DFT results

Task: estimate the HSE12s result for a vanadium substitutional on Zr in ZrRh3Zn2 (space group P-3m1, No. 164) (1 of 6 replaced).
Answer: density of electronic states g(E) within roughly 0.4 eV on either side of the Fermi level 0.296 states/eV per atom

Q: What does HSE12 give for the (001) surface of Y3Fe4Ga4 (space group I-43m) (3.6 Å film)?
A: The total magnetic moment per atom is 0.82 μ_B/atom.

Q: What does HSE06+D3 give for HfZr2S6 (space group R-3, No. 148)?
A: The average volume per atom is 23.1 Å³/atom.

Task: estimate the optPBE-vdW result for the neutral Vac(Ni) defect in Ni2HfGe2 (space group I4/mmm, No. 139) (25-atom supercell, referenced to the pure elements) (remark: doubtful: it includes the strain energy of another functional's geometry).
Answer: defect formation enthalpy ΔHf -0.01 eV

Task: estimate the PET-MAD-S 1.6 (machine-learned potential) result for a neutral K vacancy (9-fold site) in KTaS5 (space group P21/c) (56-atom cell, from the pure elements).
Answer: defect formation enthalpy ΔHf 3.32 eV

Task: estimate the r2SCAN+SOC result for Sn substituting for Ta in Ti2Ta2C3 (space group P-1) (1 in 8).
Answer: density of electronic states g(E) within roughly 0.4 eV on either side of the Fermi level 0.325 states/eV per atom

Task: estimate the DFT-PBEsol result for Ta4Ru3Al (space group P4/mmm, No. 123).
Answer: B0 214 GPa

Task: estimate the DFT (r2SCAN) result for the Si(Ga) defect (3-fold site) in SrGa6 (space group P4/mmm, No. 123) (1 of 24 replaced).
Answer: density of electronic states g(E) within roughly 0.4 eV on either side of the Fermi level 0.263 states/eV per atom

Q: What does DFT (r2SCAN) give for La2Rh2In (space group P4/mbm, No. 127)?
A: The lattice parameter a is 7.699 Å and the length of lattice vector c is 3.949 Å.

Q: What does N12 give for the (010) surface of PbCd3S4 (space group Cm) (10.5 Å film)?
A: The calculated min. direct gap is 1.654 eV.

Task: estimate the PBEsol+DMFT result for the neutral Mn(i) defect in TlMnAsI6 (space group P312, No. 149) (27 atoms/cell).
Answer: max. long-lived d moment (PM state) 4.866 Bohr magnetons and maximum instantaneous local moment of a d shell 4.880 Bohr magnetons

Q: What does MS-PBEl give for the (0001) RuPt2Al4 surface (space group R-3m, No. 166) (13.7 Å thick film)?
A: The work function φ is 4.64 eV.

Task: estimate the rev-vdW-DF2 result for a freestanding sheet of GaSe (space group C2/m, No. 12) (2-layer).
Answer: ionization energy 5.67 eV
In experiments on GaSe (P-6m2), the ionisation energy is 5.4 eV (ultraviolet photoemission in ultrahigh vacuum).

Task: estimate the HSE06+D3 result for Al2Si2P3Br3 (space group P31m).
Answer: calculated bandgap energy 3.10 eV

Task: estimate the DFT-PBEsol result for the Zr(Sc) defect (site 2 of 2) in LaYSc6 (space group P-6m2, No. 187) (Zr doping level: 5.56%).
Answer: density of electronic states g(E) within roughly 0.4 eV on either side of the Fermi level 1.619 states/eV per atom

Q: What does hybrid DFT (HSE06) give for the (100) GdCoSi3 surface (space group I4mm, No. 107) (8.1 Å thick film) (remark: doubtful: it includes the strain energy of another functional's geometry)?
A: The surface energy per unit area is 1.32 J/m².

Task: estimate the DFT-PBEsol result for a film, in (010) orientation, of Sr2Zn3O5 (slab thickness of about 8 Å, indexed in the ordered cell, Zn atoms nearest the surface replaced with Hg).
Answer: E_vac − E_CBM 3.90 eV

Q: What does MS-PBEl give for Zr2Nb2Ru (space group R3m)?
A: The density of electronic states g(E) within roughly 0.4 eV on either side of the Fermi level is 0.985 states/eV per atom.

Q: What does GAM give for the (010) Ag3GeS4 surface (space group Pmn21, No. 31) (13.6 Å thick film)?
A: The density of electronic states g(E) within roughly 0.2 eV on either side of the Fermi level is 0.634 states/eV per atom.

Q: What does HISS give for a neutral Sn interstitial in InSnSe3 (space group P-1) (30-atom cell) (remark: doubtful: the average over energy may be far from the value at the Fermi level itself, and can even change the other way)?
A: The density of electronic states g(E) within roughly 0.4 eV on either side of the Fermi level is 0.139 states/eV per atom.

Task: estimate the DFT-PBEsol result for the neutral Vac(Tl) defect (site 2 of 2) in Mg2Tl (space group P31m, No. 157) (54-atom simulation cell, Mg-rich chemical potentials) (remark: doubtful).
Answer: defect formation enthalpy ΔHf 0.84 eV

Q: What does evGW0@r2SCAN give for the neutral Vac(O) defect (next to 1 Al and 2 Ta) in ScAlTa2O8 (space group P2/m, No. 10) (24 atoms/cell)?
A: The calculated largest Eg near the Fermi energy is 2.051 eV and the calculated highest occupied to lowest unoccupied eigenvalue gap is 1.745 eV.

Q: What does PET-MAD-S 1.6 (machine-learned potential) give for ordered Ta0.75Nb0.25Ru3 (space group Im-3m, No. 229)?
A: The B0 is 241 GPa.

Q: What does DFT-PBEsol give for Au substituting for Ni (next to 2 Si and 6 V) in V2CoNi2Si4 (space group P3m1) (1 in 8)?
A: The density of electronic states g(E) within roughly 0.4 eV on either side of the Fermi level is 0.636 states/eV per atom, the net magnetic moment of the simulation cell (spin only) is 0.000 Bohr magnetons and the maximum site-projected spin moment is 0.000 Bohr magnetons.

Q: What does DFT-PBEsol give for Sr2PdCuAs2 (space group P-6m2) (remark: doubtful)?
A: The density of electronic states g(E) within roughly 0.4 eV on either side of the Fermi level is 0.270 states/eV per atom.

Q: What does PET-OMAD-S (machine-learned potential) give for MgGa2 (space group P63/mmc, No. 194)?
A: The average volume per atom is 18.3 Å³/atom.
Experimentally, it has a volume of 19.01 Å³/atom (diffraction).

Q: What does r2SCAN+D3(BJ) give for In7GeN6As2 (space group P1, No. 1) (pair in the middle configuration) (remark: doubtful)?
A: The density of electronic states g(E) within roughly 0.4 eV on either side of the Fermi level is 0.137 states/eV per atom and the energy of the pair relative to the two isolated defects is 0.117 eV.

Task: estimate the DFT (r2SCAN) result for La3LuCo2Sn5 (space group Cm, No. 8).
Answer: average distance between Lu and its 10 nearest neighbours 3.259 Å and average distance between La and its 10 nearest neighbours 3.349 Å

Task: estimate the EAM (force field) result for Ag3Pt2Cu3 (space group C2/m).
Answer: average volume per atom 14.3 Å³/atom

Task: estimate the hybrid DFT (HSE06) result for the neutral H(i) defect in CsNa2Bi (space group R-3m, No. 166) (32-atom supercell, referenced to the pure elements) (remark: doubtful: it includes the strain energy of another functional's geometry).
Answer: defect formation enthalpy ΔHf 1.05 eV

Task: estimate the DFT (r2SCAN) result for the (110) surface of CoCu3Al (space group I4mm) (3.8 Å film).
Answer: surface energy per unit area 1.62 J/m²

Q: What does hybrid DFT (HSE06) give for Hg substituting for Al in Pt7Al (space group Fm-3m) (1 in 4)?
A: The ΔE_sub is 2.57 eV.